First-principles data

Crystal & Space group & System & Method & Result & experimental value \\
\hline
NbRu2Zn & Fm-3m & - & HSE06 & energy of formation -0.42 eV per atom & - \\
monoclinic SrHg$_{2}$InBi & C2/m, #12 & (010) in-plane biaxial strain of -1% & PBEsol & volume 28.0 Å³ per atom & - \\
monoclinic Sn$_{3}$Si$_{2}$GeN$_{8}$ & Cm, #8 & 5 GPa & DD-RSH-CAM & computed smallest direct gap 2.926 eV & - \\
PbSiCl6 & Fm-3m & - & HSEsol+SOC & mean electron mass 0.37 electron masses & - \\
A15 Zr$_{3}$Au & - & (111) in-plane biaxial strain of +1.5% & PBEsol & volume 20.5 Å³ per atom & unstrained Zr3Au (Pm-3n): volume = 20.64 Å³/atom (diffraction) \\
In8P7As & Fmm2 & - & MACE-MPA-0+D3(BJ) (machine-learned potential) & volume 26.2 Å³ per atom & - \\
orthorhombic SrGeOSe$_{2}$ & P2$_{1}$2$_{1}$2$_{1}$, #19 & - & CAM-B3LYP & computed band gap 6.20 eV & band gap = 3.16 eV (orthorhombic) \\
orthorhombic MgYPd & Pnma, #62 & - & PBEsol & density of states within about 0.4 eV of the Fermi level 0.631 states/eV per atom; energy relative to the P-62m structure 3.57 meV/atom & - \\
trigonal TaNbSn$_{2}$Se$_{6}$Te$_{2}$ & P3m1, #156 & - & HSE06 & computed band gap 0.00 eV & - \\
SnIn2Se2Te2 & Imm2 & - & PET-MAD-S 1.6 (machine-learned potential) & lowest optical phonon at the zone centre (negative if imaginary) -71.69 cm⁻¹ & - \\
monoclinic Ge$_{6}$S$_{3}$Se$_{2}$Te & Cm, #8 & (001) in-plane biaxial strain of -1.2% & PBEsol & energy relative to the unstrained cell 2.562 meV/atom; mean in-plane stress, positive in tension -1.467 GPa & - \\
rhombohedral C$_{4}$Cl$_{3}$CoO$_{4}$Si & R3, #146 & - & rVV10 & mean electron mass 3.52 electron masses & - \\